crystal & space group & system & functional & remark & result & measured \\
\hline
C2Cl4N3P & Cmcm & - & HSE06+D3 & - & cell parameter a 7.290 Å; cell length b 12.88 Å; lattice parameter c 8.769 Å; theoretical density 1.927 g cm⁻³; average nearest-neighbor distance ⟨d_NN⟩ 1.553 Å; distance from phosphorus to the closest atom in its first coordination shell 1.608 Å & - \\
PdPtNi4B2 (palladium platinum nickel boride) & Amm2 & biaxially strained by -0.8% in the (001) plane & DFT (r2SCAN) & - & cell parameter a 6.724 Å; cell length b 2.923 Å; lattice parameter c 8.366 Å; theoretical density 11.27 g cm⁻³; average nearest-neighbor distance ⟨d_NN⟩ 2.080 Å; distance from nickel to the closest atom in its first coordination shell 2.022 Å & - \\
Sc3SnO & Pm-3m & - & DFT (r2SCAN) & - & cell parameter a 4.434 Å; theoretical density 5.136 g cm⁻³; average nearest-neighbor distance ⟨d_NN⟩ 2.400 Å & - \\
Rh4CuAl5 intermetallic & P4/mmm & biaxially strained by +2.4% in the (001) plane & DFT (r2SCAN) & - & cell parameter a 3.036 Å; lattice parameter c 14.66 Å; theoretical density 7.496 g cm⁻³; average nearest-neighbor distance ⟨d_NN⟩ 2.597 Å; distance from rhodium to the closest atom in its first coordination shell 2.595 Å; longest Rh bond length in the first coordination shell 2.609 Å & - \\
Ni2CaSb2O4Se2 & I4/mmm & - & r²SCAN+rVV10 & - & cell parameter a 3.736 Å; lattice parameter c 25.60 Å; theoretical density 5.792 g cm⁻³; average nearest-neighbor distance ⟨d_NN⟩ 2.195 Å; distance from oxygen to the closest atom in its first coordination shell 2.079 Å; longest O bond length in the first coordination shell 2.079 Å & - \\
Ti5In4 intermetallic & I4/mmm & - & DFT (r2SCAN) & - & cell parameter a 10.20 Å; lattice parameter c 3.286 Å; theoretical density 6.781 g cm⁻³; average nearest-neighbor distance ⟨d_NN⟩ 2.868 Å; distance from indium to the closest atom in its first coordination shell 2.910 Å; longest In bond length in the first coordination shell 3.404 Å & - \\
TaRh2Al intermetallic & P4/mmm & - & DFT (r2SCAN) & - & cell parameter a 2.885 Å; lattice parameter c 6.916 Å; theoretical density 11.93 g cm⁻³; average nearest-neighbor distance ⟨d_NN⟩ 2.623 Å; distance from rhodium to the closest atom in its first coordination shell 2.568 Å; longest Rh bond length in the first coordination shell 3.119 Å & - \\
ZnSe & P63mc & started as P63mc (form 1) & DFT (r2SCAN) & - & cell parameter a 4.005 Å; lattice parameter c 32.74 Å; theoretical density 5.272 g cm⁻³; average nearest-neighbor distance ⟨d_NN⟩ 2.453 Å; minimum pair distance r_min around Zn sites 2.452 Å & ZnSe (stilleite, cubic, F-43m): density = 5.263 g/cm³ (298 K, X-ray cell volume) \\
TaLuN2O & P4mm & at 10 GPa & hybrid DFT (HSE06) & - & cell parameter a 3.903 Å; lattice parameter c 4.126 Å; theoretical density 10.57 g cm⁻³; average nearest-neighbor distance ⟨d_NN⟩ 1.992 Å; average of the 4 shortest interatomic distances from the Lu site 2.262 Å & - \\
weberite-type NbGd3O7 & C2221 & at 15 GPa & DFT-PBEsol & - & cell parameter a 7.188 Å; cell length b 10.30 Å; lattice parameter c 7.371 Å; theoretical density 8.238 g cm⁻³; average nearest-neighbor distance ⟨d_NN⟩ 2.063 Å; distance from gadolinium to the closest atom in its first coordination shell 2.180 Å & - \\
W2MoSe3Te3 & P3m1 & at 2 GPa & r²SCAN+rVV10 & - & cell parameter a 3.401 Å; lattice parameter c 20.02 Å; theoretical density 8.966 g cm⁻³; average nearest-neighbor distance ⟨d_NN⟩ 2.622 Å; distance from tellurium to the closest atom in its first coordination shell 2.714 Å; longest Te bond length in the first coordination shell 2.741 Å & - \\
InPS & C2/m & - & r²SCAN+D3(BJ) & - & cell parameter a 11.87 Å; cell length b 3.592 Å; lattice parameter c 7.590 Å; theoretical density 3.954 g cm⁻³; average nearest-neighbor distance ⟨d_NN⟩ 2.442 Å; conventional-cell β 112.6 ° & - \\
ZrTiIr4Cu2 intermetallic & P4/mmm & at 6 GPa & DFT (r2SCAN) & - & cell parameter a 3.938 Å; lattice parameter c 14.54 Å; theoretical density 15.25 g cm⁻³; average nearest-neighbor distance ⟨d_NN⟩ 2.660 Å; distance from copper to the closest atom in its first coordination shell 2.624 Å; longest Cu bond length in the first coordination shell 2.785 Å & - \\
C9H6FNO3S & P-1 & - & HSE06+D3 & - & cell parameter a 5.551 Å; lattice parameter c 11.41 Å; theoretical density 1.668 g cm⁻³; average nearest-neighbor distance ⟨d_NN⟩ 1.211 Å & a = 5.682, b = 7.984, c = 11.594 Å (single crystal, 298 K, single-crystal X-ray diffraction, on the paper's own axes) \\
Hf6VSb2 (hafnium vanadium antimonide) & P-62m & - & DFT (r2SCAN) & - & cell parameter a 7.669 Å; lattice parameter c 3.713 Å; theoretical density 11.99 g cm⁻³; average nearest-neighbor distance ⟨d_NN⟩ 2.828 Å; distance from hafnium to the closest atom in its first coordination shell 2.626 Å; longest Hf bond length in the first coordination shell 3.713 Å & - \\
Li7Mn5O12 (lithium manganese oxide) & P2/m & biaxially strained by -2% in the (100) plane & DFT-PBEsol & - & cell parameter a 4.893 Å; cell length b 8.264 Å; lattice parameter c 4.900 Å; theoretical density 4.545 g cm⁻³; average nearest-neighbor distance ⟨d_NN⟩ 1.927 Å; distance from manganese to the closest atom in its first coordination shell 1.873 Å & - \\
ZrSnS4 & P-4m2 & -2% uniaxial strain along [001] & hybrid DFT (HSE06) & - & cell parameter a 7.402 Å; lattice parameter c 10.29 Å; theoretical density 3.985 g cm⁻³; average nearest-neighbor distance ⟨d_NN⟩ 2.551 Å; distance from sulfur to the closest atom in its first coordination shell 2.536 Å; longest S bond length in the first coordination shell 2.602 Å & - \\
Mg2Cd2ZnTe5 (magnesium cadmium zinc telluride) & R3m & - & DFT (r2SCAN) & - & cell parameter a 4.214 Å; lattice parameter c 51.82 Å; theoretical density 6.107 g cm⁻³; average nearest-neighbor distance ⟨d_NN⟩ 2.963 Å & - \\
ScIn3S6 (scandium indium sulfide) & R3 & - & hybrid DFT (HSE06) & - & cell parameter a 6.559 Å; lattice parameter c 17.63 Å; theoretical density 4.412 g cm⁻³; average nearest-neighbor distance ⟨d_NN⟩ 2.553 Å & - \\
VFeNi2 intermetallic & P4/mmm & - & DFT-PBEsol & doubtful & cell parameter a 3.453 Å; lattice parameter c 3.651 Å; theoretical density 8.553 g cm⁻³; average nearest-neighbor distance ⟨d_NN⟩ 2.441 Å; distance from vanadium to the closest atom in its first coordination shell 2.441 Å; longest V bond length in the first coordination shell 2.512 Å & - \\
Ti2Au2Al3Ga & Fmmm & - & DFT (r2SCAN) & - & cell parameter a 7.682 Å; cell length b 8.014 Å; lattice parameter c 8.179 Å; theoretical density 8.447 g cm⁻³; average nearest-neighbor distance ⟨d_NN⟩ 2.775 Å & - \\
monoclinic TaBiBa2O6 & - & [010] axis strained uniaxially by -4.5% & hybrid DFT (HSE06) & - & cell parameter a 10.52 Å; cell length b 5.766 Å; lattice parameter c 6.207 Å; theoretical density 8.213 g cm⁻³; average nearest-neighbor distance ⟨d_NN⟩ 2.166 Å; distance from tantalum to the closest atom in its first coordination shell 1.978 Å & - \\
KGa6 & Pm-3m & - & DFT (r2SCAN) & - & cell parameter a 5.982 Å; theoretical density 3.549 g cm⁻³; average nearest-neighbor distance ⟨d_NN⟩ 2.635 Å & - \\
Ba2TlNbO6 (barium thallium niobium oxide) & R-3 & [0001] axis strained uniaxially by +1.6% & hybrid DFT (HSE06) & - & cell parameter a 5.918 Å; lattice parameter c 14.72 Å; theoretical density 7.451 g cm⁻³; average nearest-neighbor distance ⟨d_NN⟩ 2.168 Å; distance from niobium to the closest atom in its first coordination shell 1.981 Å; longest Nb bond length in the first coordination shell 1.981 Å & - \\
TiBi2FeO6 (titanium bismuth iron oxide) & R-3 & biaxially strained by +3% in the (0001) plane & DFT (r2SCAN) & - & cell parameter a 5.906 Å; lattice parameter c 12.93 Å; theoretical density 7.878 g cm⁻³; average nearest-neighbor distance ⟨d_NN⟩ 2.083 Å; distance from iron to the closest atom in its first coordination shell 2.196 Å; longest Fe bond length in the first coordination shell 2.196 Å & - \\
Cr3Al4 intermetallic & I4/mmm & - & DFT (r2SCAN) & - & cell parameter a 2.992 Å; lattice parameter c 20.80 Å; theoretical density 4.707 g cm⁻³; average nearest-neighbor distance ⟨d_NN⟩ 2.529 Å & - \\
Sn2TiO4 (tin titanium oxide) & P42/mbc & biaxially strained by +3% in the (001) plane & DFT (r2SCAN) & - & cell parameter a 8.797 Å; lattice parameter c 5.874 Å; theoretical density 5.104 g cm⁻³; average nearest-neighbor distance ⟨d_NN⟩ 2.023 Å; distance from oxygen to the closest atom in its first coordination shell 1.981 Å; longest O bond length in the first coordination shell 2.256 Å & unstrained Sn2TiO4 (P42/mbc): a = 8.492, c = 5.923 Å (X-ray diffraction) \\
Pd3Cu2In2 intermetallic & R-3m & biaxially strained by -0.5% in the (0001) plane & DFT (r2SCAN) & - & cell parameter a 4.451 Å; lattice parameter c 19.19 Å; theoretical density 10.23 g cm⁻³; average nearest-neighbor distance ⟨d_NN⟩ 2.605 Å; distance from indium to the closest atom in its first coordination shell 2.618 Å; longest In bond length in the first coordination shell 3.310 Å & - \\
C3H6N8 & P-1 & biaxially strained by -1% in the (001) plane & r²SCAN+D3(BJ) & - & cell parameter a 6.071 Å; cell length b 6.922 Å; lattice parameter c 7.909 Å; theoretical density 1.834 g cm⁻³; average nearest-neighbor distance ⟨d_NN⟩ 1.165 Å; distance from carbon to the closest atom in its first coordination shell 1.306 Å & - \\
In2PbFeCl6 & R-3 & - & DFT-PBEsol & - & cell parameter a 7.470 Å; lattice parameter c 16.74 Å; theoretical density 4.344 g cm⁻³; average nearest-neighbor distance ⟨d_NN⟩ 2.604 Å; distance from indium to the closest atom in its first coordination shell 3.113 Å; longest In bond length in the first coordination shell 3.176 Å & - \\
Cd2Zn2SSeTe2 & Amm2 & biaxially strained by -2.4% in the (001) plane & DFT-PBEsol & - & cell parameter a 4.099 Å; cell length b 8.346 Å; lattice parameter c 12.43 Å; theoretical density 5.638 g cm⁻³; average nearest-neighbor distance ⟨d_NN⟩ 2.493 Å; distance from sulfur to the closest atom in its first coordination shell 2.395 Å & - \\
W2B (tungsten boride) & I4/mcm & [001] axis strained uniaxially by -0.75% & DFT (r2SCAN) & - & cell parameter a 5.573 Å; lattice parameter c 4.725 Å; theoretical density 17.13 g cm⁻³; average nearest-neighbor distance ⟨d_NN⟩ 2.376 Å; distance from boron to the closest atom in its first coordination shell 2.362 Å; longest B bond length in the first coordination shell 2.383 Å & unstrained W2B (C16, I4/mcm): a = 5.57, c = 4.75 Å; unstrained W2B (tetragonal, I4/mcm): density = 17.09 g/cm³ (theoretical density) \\